Calculated properties

LDA gives Rh4Au2Ni5 in P-1 (on the lattice of Co2Rh4Ni5) (remark: doubtful) a net moment of 0.00 μB/atom.

GGA-PBEsol gives CoCuAl2 in I4/mmm a reflectance at 589 nm of 43.81 %, a refractive index at 589 nm of 3.288, an extinction coefficient at 589 nm of 2.240, a refractive index at 193 nm of 1.384 and an extinction coefficient at 193 nm of 2.430.

GGA-PBEsol predicts that tetragonal perovskite SrSnO3 (at 3 GPa) has a volume of 12.9 Å³/atom. Measurements on SrSnO3 (Pnma) at ambient pressure find a volume of 13.13 Å³/atom (diffraction).

r²SCAN gives Th3P4-type La3Te4 (-2% uniaxial strain along [110]) a density of 6.767 g/cm³, a mean distance to the nearest neighbour of 3.256 Å, a shortest distance from Te to its first shell of neighbours of 3.249 Å, a longest distance from Te to its first shell of neighbours of 3.704 Å and a mean transverse strain of 0.626 %.

r²SCAN predicts that GeHfO3 in Pm-3m has a mean electron mass of 0.30 m_e.

PET-OMat-S (machine-learned potential) predicts that Rb2FeF5 in P4/mmm has a volume of 20.3 Å³/atom. In the lab, Rb2FeF5 (Pnma) shows a volume of 16.48 Å³/atom (diffraction).

SG4 gives ScAuTe2 in R-3m (on the lattice of ScInTe2) a density of states within about 0.2 eV of the Fermi level of 0.402 states/eV per atom and a mean Fermi velocity of 3.873 10⁵ m/s.

GGA-PBEsol predicts that La4RhAg2In in R-3m (+1% biaxial strain in the (0001) plane) has a computed band gap of 0.00 eV.

HSE predicts that NaLiZnTe2 in P3m1 (-1.5% biaxial strain in the (0001) plane) has a lattice constant a of 4.404 Å, a lattice constant c of 7.724 Å, a density of 4.487 g/cm³, a mean distance to the nearest neighbour of 2.760 Å, a shortest distance from Li to its first shell of neighbours of 2.665 Å and a longest distance from Li to its first shell of neighbours of 3.137 Å.

HSEsol predicts that NbMoCr3C2 in Cm (remark: doubtful: the average over energy may be far from the value at the Fermi level itself, and can even change the other way) has a density of states within about 0.2 eV of the Fermi level of 0.405 states/eV per atom.

PET-OMat-S (machine-learned potential) predicts that PtCuAl6 in P-6m2 (remark: without LO-TO splitting) has a top optical phonon of 354 cm-1.

GGA-PBEsol gives BeCd4Te5 in I-4 an energy of formation of -0.36 eV/atom.